{"compound": "HfZr", "space_group": "P6̄m2", "system": "ε_biax = +2% in the (0001) plane, all other strains zero", "method": "PBEsol", "lowest optical phonon at the zone centre (negative if imaginary) [cm⁻¹]": 83.66}
{"compound": "Si₅C₄Ge", "space_group": "I4̄", "system": "(001) biaxial strain, ε = +1%", "method": "PBE", "lattice constant a [Å]": 7.345, "lattice constant c [Å]": 4.594, "density [g/cm³]": 3.499, "mean distance to the nearest neighbour [Å]": 1.970, "shortest distance from Ge to its first shell of neighbours [Å]": 2.277, "longest distance from Ge to its first shell of neighbours [Å]": 2.277}
{"compound": "vacancy-ordered double perovskite Cs₂GeCl₆", "system": "lattice fixed to that of Cs₂SnCl₆", "method": "r²SCAN", "remark": "doubtful", "hole mass (harmonic mean over directions) [m_e]": 2.374}
{"compound": "Cd₃SeTe₂", "space_group": "P3m1", "system": "uniaxially strained by +1% along [0001]", "method": "HSE06@PBE", "theoretical band gap [eV]": 0.88}
{"compound": "TiNbAlC", "space_group": "P6̄m2", "method": "PET-MAD-S 1.6 (machine-learned potential)", "elastic constant C44 [GPa]": 138.9, "Poisson's ratio (Hill average)": 0.191, "longitudinal speed of sound in a polycrystal [km/s]": 7.733, "transverse speed of sound in a polycrystal [km/s]": 4.778, "elastic Debye temperature [K]": 649.2}
{"compound": "Ba₂PbSnO₆", "space_group": "P4/mmm", "method": "r²SCAN", "energy of formation [eV per atom]": -2.21}
{"compound": "PdCd", "space_group": "P-6m2", "method": "r²SCAN", "volume [Å³ per atom]": 17.4, "experiment": "PdCd (P4/mmm): volume 16.64 Å³/atom (diffraction)"}
{"compound": "AlB₃N₄", "space_group": "Amm2", "method": "r²SCAN+rVV10", "theoretical smallest direct gap [eV]": 3.224}
{"compound": "HgZn3S4", "space_group": "P-4m2", "system": "+2.4% biaxial strain in the (001) plane", "method": "PBE+D3(BJ)", "volume [Å³ per atom]": 21.7}
{"compound": "Fe₄CoPt₂Ni", "space_group": "Amm2", "system": "applied [001]–[010] shear of +5.4%", "method": "EAM (force field)", "energy relative to the unstrained cell [meV/atom]": -9.044, "shear stress [GPa]": -3.484}
{"compound": "SrSnO3", "space_group": "Imma", "method": "MACE-MPA-0 (machine-learned potential)", "energy relative to the I4/mcm structure [meV/atom]": -4.91}
{"compound": "SnGeSi2O8", "space_group": "Immm", "method": "r²SCAN", "volume [Å³ per atom]": 9.2}